Simulation summary

When BaZnOS (Cmcm) is measured, the band gap is 3.9 eV (powder, diffuse reflectance).
Task: estimate the HSE result for BaZnOS (barium zinc oxysulfide) (space group Cmcm, orthorhombic).
Answer: calculated bandgap 3.4 eV

Q: What does r²SCAN give for Bi16MnTi15O56 (space group P-1) (remark: the magnetic order is undecided)?
A: The maximum on-site magnetic moment is 2.52 μ_B and the saturation magnetisation μ_0M_s is 0.03 T.

Task: estimate the HSE result for aluminum molybdenum oxide (Al₂MoO₆) (space group P4₂/mnm, tetragonal).
Answer: calculated bandgap 2.3 eV

Task: estimate the r2SCAN0 result for barium hafnium oxide (Ba₂Hf₇O₁₆) (space group R3̄, rhombohedral).
Answer: net magnetization 0.0 μ_B/atom

Task: estimate the r2SCAN+rVV10 result for Ag₁₆CuZn₇Sn₈Te₈S₂₄ (space group Cm, monoclinic).
Answer: compression modulus 59 GPa

Q: What does GGA-PBEsol give for the (132̄) surface of Pd₁₃Al₂ intermetallic (space group C2/m, monoclinic)?
A: The work function Φ is 5.2 eV.

Task: estimate the r²SCAN result for Pb₁₆MgZn₃Ti₄Nb₈O₄₈ (space group Cm, monoclinic).
Answer: crystal density 8.05 g cm⁻³, energy above the lowest-energy combination of other phases 31 meV atom⁻¹ and E_coh 5.45 eV/atom

Q: What does the study of doping limits (r2SCAN+rVV10, against HSE06's band edges) give for calcium aluminum antimonide (Ca₅Al₂Sb₆) (space group Pbam, orthorhombic)?
A: The p-type pinning level E_pin − E_VBM is -0.54 eV and the n-type Fermi-level pinning position below the conduction band edge is -0.39 eV.

Q: What does r²SCAN give for the (112̄1) surface of zirconium oxide (Zr₃O) (space group P6₃22, hexagonal) (remark: on the first side of (11−21), with the saddle 0.63 eV below the gas)?
A: The dissociative adsorption barrier of gas-phase NH₃ (r2SCAN) is 0.00 eV.

Q: What does r²SCAN give for the (11-22) surface of BaMgO2 (space group P3121)?
A: The specific surface energy is 1.1 J m⁻².

Experimentally, Rb2Se3 (Cmc21) has a volume of 34.02 Å³/atom (diffraction).
Task: estimate the r2SCAN+rVV10 result for rubidium selenide (Rb₂Se₃) (space group Cmc2₁, orthorhombic).
Answer: volume 33 Å3/atom

Task: estimate the r2SCAN+rVV10 result for the (100) surface of bismuth gallium oxide (Bi₅Ga₂O₁₂) (space group C2/m, monoclinic).
Answer: specific surface energy 0.6 J m⁻²

Task: estimate the r²SCAN result for the (202̄1) surface of η-TiNi₃ (NSP calculation).
Answer: specific surface energy 2.7 J m⁻²

Task: estimate the r2SCAN+U result for rubidium iron titanium fluoride (Rb₁₆Fe₁₅TiF₄₈) (space group I4/mmm, tetragonal).
Answer: crystal density 4.49 g cm⁻³ and energy above the lowest-energy combination of other phases 22 meV atom⁻¹

Task: estimate the r²SCAN result for magnesium hafnium antimonide (MgHfSb) (space group I4/mmm, tetragonal).
Answer: volume 23 Å3/atom

Q: What does r²SCAN give for the (101) surface of ZrMnGe (space group Pnma) (remark: on (101), with the saddle 0.67 eV below the gas)?
A: The dissociative adsorption barrier of gas-phase H₂O (r2SCAN) is 0.00 eV.

Q: What does r²SCAN give for antiperovskite Sm₃SnN?
A: The formation energy from the elements is -1.2 eV/atom.

Q: What does r2SCAN+rVV10 give for the (021) surface of LaSnBi (space group Cmcm)?
A: The work function Φ is 4.3 eV.

Q: What does GGA-PBEsol give for the (103) surface of Nb₅Cu intermetallic (space group P4/mmm, tetragonal)?
A: The specific surface energy is 2.3 J m⁻².

Task: estimate the r²SCAN result for NdPdSn intermetallic (space group Pnma, orthorhombic) (remark: 4f moments left out).
Answer: net magnetization 0.0 μ_B/atom

Task: estimate the r²SCAN result for La₉Co₂In₃ intermetallic (space group P3̄m1, trigonal).
Answer: formation energy from the elements -0.3 eV/atom

Q: What does r²SCAN give for the (210) surface of hafnium titanium arsenide (HfTiAs) (space group Pnma, orthorhombic)?
A: The fluorine adsorption energy calculated with the r²SCAN functional is -2.828 eV.

Task: estimate the HSE result for lead titanium oxide (Pb₃TiO₅) (space group P2₁/m, monoclinic).
Answer: formation energy from the elements -1.8 eV/atom

Task: estimate the HSE result for K₂CN₂ (potassium cyanamide) (space group C2/m, monoclinic).
Answer: calculated smallest direct gap 4.62 eV